r²SCANh predicts that tetragonal PbGe7Si8S32 (P-4, #81) has an atomic volume of 23.6 Å3/atom.

G0W0@r²SCAN predicts that orthorhombic cadmium diphosphide has a calculated fundamental band gap from G₀W₀ of 2.15 eV. As measured, CdP2 (P43212) has a band gap of 2.02 eV (single crystal, 293 K).

DFT-r2SCAN predicts that AuBe (P213) has a mass density of 13.29 g cm⁻³, a cohesive energy Ec of 3.74 eV per atom and a DOS at the Fermi level of 0.268 per eV per atom.

r²SCAN+rVV10 predicts that C7N2S2F5 (C2/c) has an enthalpy of formation of -0.46 eV per atom.

DFT-PBEsol predicts that Cs2ZnTe2 (P42/mcm) has a magnetic moment of 0.00 μB per atom.

DFT-r2SCAN predicts that monoclinic Pt4AlGe2Si (P2_1, #4) has a magnetic moment of 0.00 μB per atom.

DFT-r2SCAN gives orthorhombic ScRhGe (Ima2, #46) a calculated band gap Eg of 0.00 eV.

DFT-r2SCAN predicts that ZrCuGe (Pnma) has an enthalpy of formation of -0.64 eV per atom.

optB88-vdW gives orthorhombic Ba2PdGaSi2 (Pmm2, #25) an enthalpy of formation of -0.62 eV per atom.

the study of adsorption in HSE06+D4 (starting from r²SCAN's structures) gives the (0001) surface plane of trigonal Ti5Mo2Zn2C6 (P-3m1, #164) (slab: large) a HSE06+D4 adsorption energy of hydrogen of -0.33 eV.

DFT-r2SCAN predicts that Tb2S3 (Pnma) (remark: 4f moments left out) has a magnetic moment of 0.00 μB per atom.

DFT-r2SCAN gives the (210) surface of CuMg23Cd7InO32 (P1) (remark: may be polar) a specific surface energy of 1.19 J m⁻².

DFT-r2SCAN gives the (312) surface plane of cubic Ca3B2N4 (I2_13, #199) (remark: may be polar) a specific surface energy of 1.11 J m⁻².

DFT-r2SCAN predicts that trigonal GeS2 (germanium(IV) sulfide) (P-3m1, #164) has a magnetic moment of 0.00 μB per atom.

DFT-r2SCAN gives orthorhombic Zr2(CN2)N2 (Immm, #71) a magnetic moment of 0.00 μB per atom.

r²SCAN+rVV10 predicts that triclinic Hg11MoTe4S8 (P1, #1) has a bulk modulus of 40 GPa.